| compound | symmetry | system | functional | result | experiment |
|---|---|---|---|---|---|
| zinc-blende CdTe | No. 216 | - | GW (G0W0@LDA) | calculated bandgap energy 1.40 eV | band gap = 1.44 eV |
| In3GaP4 | No. 8 | under biaxial strain of -0.75% in the (001) plane | PET-OMat-S (machine-learned potential) | E(ε) − E(0) 1.006 meV atom⁻¹; mean biaxial stress (tension positive) -0.867 GPa | - |
| GeBi4Te7 | P-3m1 | +1% biaxial strain in the (0001) plane | rev-vdW-DF2 | cell volume per atom 33.6 Å3/atom | - |
| GeZrO4 | No. 65 | +2% uniaxial strain parallel to [010] | GW (G0W0@LDA) | calculated smallest direct gap 3.110 eV | - |